{"compound": "BaAu2P4", "space_group": "Fddd", "method": "r²SCAN", "volume per atom [Å3/atom]": 23.3, "experiment": "volume 22.54 Å³/atom (293 K, diffraction)"}